TaHfMoP3 in R3 was studied in HSE, where its theoretical band gap equals 0.0 eV.

Experiment gives HfS2 (P-3m1) a band gap of 2.02 eV (300 K, transmittance and thermoreflectance). hafnium disulfide (HfS2) in R-3m was studied in rVV10, where its theoretical band gap equals 0.9 eV.

LiBaBO3 in C2/m was studied in DD-r2SCANH+SOC, where its theoretical band gap equals 7.6 eV.

Within r²SCAN, Ge3P4 in P-43m is found to have a theoretical band gap of 0.4 eV.

VS in P-6m2 (on the lattice of TiS) was studied in r²SCAN, where its theoretical band gap equals 0.0 eV.

Within optB88-vdW, Sr2CAs2ClBr in Cm is found to have a theoretical band gap of 1.3 eV.

Within LDA (VWN), HfRuRhGa in F-43m (ε_biax = +1.5% in the (001) plane) is found to have a theoretical band gap of 0.0 eV.

Within HSE, Hg4ZnS4Te in Imm2 is found to have a theoretical band gap of 0.2 eV.

Within WC, beta-hafnium molybdate (ε_biax = -2% in the (001) plane) is found to have a theoretical band gap of 2.9 eV.

In2Al2PBi3 in P3m1 was studied in CAM-B3LYP, where its theoretical band gap equals 1.4 eV.

Ti3S2Se4 in P3m1 was studied in rVV10, where its theoretical band gap equals 0.0 eV.

TiPdNiGa in F-43m (lattice fixed to that of TiPdNiAl) was studied in AM05, where its theoretical band gap equals 0.0 eV.